First-principles data

Pb2SrV (space group I4/mmm, tetragonal) / GGA-PBEsol / cell volume per atom 27.9 Å³ per atom
perovskite F3FeK / PBEsol+U (remark: not the ground state) / largest local spin magnetic moment μ_spin 3.461 Bohr magnetons; vs observed: ordered moment = 4.42 μB (for Fe)
C14 Laves phase TiFe2 (space group P63/mmc), +3.6% uniaxial strain along [0001] / GGA-PBE (remark: doubtful) / density of electronic states g(E) within roughly 0.4 eV on either side of the Fermi level 1.145 states/eV per atom / spin polarisation in the vicinity of the Fermi level -8.25 % / largest local spin magnetic moment μ_spin 1.718 Bohr magnetons / ΔE vs. the undeformed cell 12.60 meV/atom / uniaxial stress (tension positive) 8.834 GPa; vs observed: TiFe2 (P63/mmc): ordered moment = 1.4 μB (for Fe, the largest, on the 6h site, at 4 K)
Ni5Pt (space group Pmmm, orthorhombic), -3% uniaxial strain along [001], other dimensions held / PET-OMat-S (machine-learned potential) / ΔE vs. the undeformed cell 12.31 meV/atom / uniaxial stress (tension positive) -11.85 GPa
LaTiAl2O6 (space group I-42m), on the lattice of LaYAl2O6 / GGA-PBE / magnetic moment per atom 0.10 μB per atom
Ba3O9Ti2Zr (space group Amm2, orthorhombic), +2% biaxial strain in the (001) plane, other dimensions held / rigid-ion Morse (force field) (remark: doubtful) / ΔE vs. the undeformed cell 12.82 meV/atom / average in-plane normal stress (+ tensile, − compressive) 7.253 GPa
ThAl2 (space group P6/mmm), -1.2% uniaxial strain along [0001] / GGA-PBEsol / cell volume per atom 22.7 Å³ per atom; vs observed: unstrained ThAl2 (P6/mmm): volume = 23.13 Å³/atom (diffraction)
BaO6SrV2 (space group P-6m2, hexagonal) / GGA-PBEsol / theoretical bandgap energy 0.00 eV